1. CuPt-ordered In2AsSb (R3m): DFT (r2SCAN) volume 32 Å³/atom
2. ordered Si0.5Sn0.5 (P63mc), P63mc (form 1) before relaxation: DFT (LDA) volume 26 Å³/atom
3. copper tin sulfide (Cu2SnS3) (Cc), (001) in-plane biaxial strain of -2.4%: DFT (PBE) volume 20 Å³/atom; vs measured: unstrained Cu2SnS3 (Cc): volume = 20.06 Å³/atom (293 K, diffraction)
4. In3P2As (Cc), uniaxial strain ε = +1% along [001]: GFN1-xTB (tight binding) energy relative to the unstrained cell 0.502 meV/atom, uniaxial stress, positive in tension 0.607 GPa
5. rutile SnO2 (P42/mnm): LAK mean electron mass 0.21 m_e; vs measured: electron mass = 0.3 m_e (density-of-states)
6. HTaO3 (R3c): DFT (PBE) volume 9 Å³/atom
7. ordered Zr0.5Hf0.5O2 (P-4m2), at 9 GPa: HSE06@PBE theoretical smallest direct gap 6.405 eV
8. NaHHf2O5 (Cm): DFT (PBE) mean electron mass 0.62 m_e
9. MgCd5S6 (P31m), +3% uniaxial strain along [0001]: GLLB-SC hole mass (harmonic mean over directions) 0.546 m_e
10. zincblende CdTe (F-43m): DFT (r2SCAN) theoretical smallest direct gap 1.156 eV; vs measured: band gap = 1.45 eV (cubic)
11. InBPAs (R3m): DFT (PBEsol) elastic constant C44 43.32 GPa
12. B2 Mo0.5W0.5 (Pm-3m): DFT (PBE) density 14.54 g/cm³, mean distance to the nearest neighbour 2.748 Å, lattice constant a 3.173 Å, mean distance from the Mo site to its 8 nearest neighbours 2.748 Å
13. strontium chromium titanium oxide (Sr2Cr2Ti4O13) (C2/m): DFT (r2SCAN) largest spin moment on one atom 2.810 μB
14. Sr4Hf3O10 (I4/mmm): DFT (PBE) theoretical band gap 3.7 eV
15. manganese nickel oxide (Mn2NiO3) (P-3m1): DFT (PBE) density 5.849 g/cm³, mean distance to the nearest neighbour 2.165 Å, lattice constant a 3.121 Å, lattice constant c 7.288 Å, mean distance from the Ni site to its 6 nearest neighbours 2.153 Å
16. Nb-W compound NbW (Cmmm): DFT (PBEsol) longest distance from W to its first shell of neighbours 2.779 Å
17. ordered Na0.75Li0.25V2O4 (Pm): PBE+U largest spin moment on one atom 1.880 μB
18. cesium lithium indium chloride (Cs2LiInCl6) (R-3m): DFT (LDA) volume 25 Å³/atom; vs measured: volume = 28.02 Å³/atom (diffraction)
19. ScGaAl2N4 (P4mm), -2% uniaxial strain along [100]: DFT (PBEsol) theoretical smallest direct gap 0.593 eV
20. Co-Au-Sn compound CoAuSn8 (C222), uniaxial strain ε = -3% along [100]: DFT (PBE) density of states within about 0.2 eV of the Fermi level 0.455 states/eV per atom, energy relative to the unstrained cell 6.250 meV/atom, uniaxial stress, positive in tension -2.620 GPa
21. calcium manganese sulfide (CaMnS2) (I41/amd): DFT (PBE) elastic Debye temperature 401.4 K
22. molybdenum phosphide (Mo3P) (I-42m): DFT (PBEsol) volume 14 Å³/atom; vs measured: volume = 14.46 Å³/atom (173 K, diffraction)
23. Ag-Cu-Ni-Sn compound AgCu3Ni2Sn2 (Amm2), at 4 GPa: DFT (LDA) density of states within about 0.2 eV of the Fermi level 0.414 states/eV per atom
24. Ag2NiSn (Pm), +2.4% biaxial strain in the (001) plane: DFT (PBE) lattice constant a 5.699 Å, lattice constant b 4.600 Å, lattice constant c 5.508 Å, density 9.113 g/cm³, mean distance to the nearest neighbour 2.671 Å, shortest distance from Sn to its first shell of neighbours 2.574 Å